DFT results

compound	symmetry	case	method	remark	result	experiment
ZnSiN2	R-3m	+1.5% uniaxial strain along [0001], other dimensions held	DD-r2SCANH	-	calculated lowest direct bandgap 4.535 eV	-
MnAl5	P-62m	+0.5% biaxial strain in the (0001) plane	LDA	-	wavenumber of the lowest-lying optical phonon at the Brillouin zone centre (negative if imaginary) 170.7 cm⁻¹	-
Mg-Sc-Zr compound Mg2Sc2Zr	I4/mmm	-	SevenNet-l3i5 (machine-learned potential)	doubtful: it relaxed to a cell whose proportions differ from the given one's by over 8%	incompressibility 46 GPa	-
La-Pd-In compound LaPd2In	R-3m	-	HISS	-	stiffness matrix element C13 52.99 GPa; stiffness matrix element C33 100.4 GPa; stiffness matrix element C44 27.82 GPa; Poisson's ratio (Voigt–Reuss–Hill average) 0.324; longitudinal wave velocity of the polycrystalline aggregate 3.779 km s⁻¹; S-wave velocity of the polycrystalline material 1.930 km s⁻¹	-
Al2Se2Te	I41md	-3% [100] uniaxial strain	PBE0	-	calculated lowest direct bandgap 3.964 eV	-
ordered Ba0.5Sr0.5ScTe3	Cm	-	PBEsol	doubtful	relative permittivity ε_r (electronic contribution, averaged over directions) 10.27; directionally averaged long-wavelength refractive index 3.205	-
epsilon-Hf3N2	-	at 4.5 GPa	PBEsol	-	mean atomic volume 13 A^3/atom	-
cubic dimagnesium silicide	-	sheared by +4.5% between the [001] and [110] axes	HSE12	-	calculated lowest direct bandgap 2.471 eV	unstrained Mg2Si (antifluorite, Fm-3m): smallest direct gap 2.27 eV (E0 transition at k = 0, tentative assignment, electroreflectance)
lithium potassium bismuth fluoride (LiK2BiF6)	R-3	-	r2SCAN	-	E_f -2.8 eV/atom	-
ordered Ga0.5Al0.5N	P-4m2	-0.8% (001) biaxial strain	HLE16	-	calculated lowest direct bandgap 3.526 eV	-
barium copper phosphide (BaCuP)	P63/mmc	-	HSE06	doubtful	calculated lowest direct bandgap 0.937 eV	-
chalcopyrite silver indium ditelluride	-	at 2 GPa	HSE06	-	change in cell volume -4.381 %	-
Pd3InCu2	P-3m1	-	PBEsol	without LO-TO splitting	ω_max(Γ) 247 cm⁻¹	-
Mg3Y3AgSi2	P-62m	-	PET-OMat-S (machine-learned potential)	-	mean atomic volume 22 A^3/atom	-
Fr3HCl2	P-3m1	-	PBEsol	-	mean atomic volume 40 A^3/atom	-
strontium lanthanum copper phosphide (SrLaCu2P2)	P-3m1	using the SrLaPt2P2 cell parameters	HSE06	-	electronic DOS in a window of about ±0.2 eV centered on the Fermi energy 0.314 states/eV per atom	-
zirconium aluminum carbide (Zr6AlC)	R-3	-	PBEsol	-	wavenumber of the lowest-lying optical phonon at the Brillouin zone centre (negative if imaginary) 79.81 cm⁻¹	-
yttrium nickel silicide (YNiSi)	P4/nmm	-	PET-OMat-S (machine-learned potential)	-	mean atomic volume 18 A^3/atom	-
GaSb2BP4	Pm	-	r2SCAN	-	mean atomic volume 22 A^3/atom	-
Rb2LiGaF6	Fm-3m	-	r2SCAN	-	mean atomic volume 14 A^3/atom	Rb2LiGaF6 (R-3m): volume 14.17 Å³/atom (diffraction)
HgBe2SSe2	Cmc21	-	PBE0	-	calculated lowest direct bandgap 3.534 eV; Hill-averaged shear modulus G_H 40.58 GPa; Hill Young's modulus E_H 102.8 GPa; Poisson's ratio (Voigt–Reuss–Hill average) 0.267; longitudinal wave velocity of the polycrystalline aggregate 4.669 km s⁻¹; S-wave velocity of the polycrystalline material 2.633 km s⁻¹	-
strontium copper indium silicide (Sr2Cu2InSi)	P4mm	using the Sr2Ir2InSi cell parameters	r2SCAN	-	out-of-plane (c-axis) ρλ product 57.59 10⁻¹⁶ Ω m²	-
PbSnSeTe	Pmm2	-	PBEsol	-	mean atomic volume 31 A^3/atom	-
vanadium mercury bromide (VHgBr4)	C2/m	-	HSE06+D3(BJ)	not the ground state	incompressibility 26 GPa	-